| Crystal | Space group | Functional | Bulk modulus [GPa] | experiment |
|---|---|---|---|---|
| monoclinic La4IrPt | C2/m | r2SCAN | 38 | - |
| monoclinic Dy2O3 | - | r2SCAN | 161 | Dy2O3 (Ia-3): bulk modulus 150.6 GPa (polycrystal, sonic resonance) |
| rhombohedral Y3Rh8Pt | R-3m | r2SCAN | 182 | - |
| trigonal Mg2Pd3Al | P-3m1 | r2SCAN | 125 | - |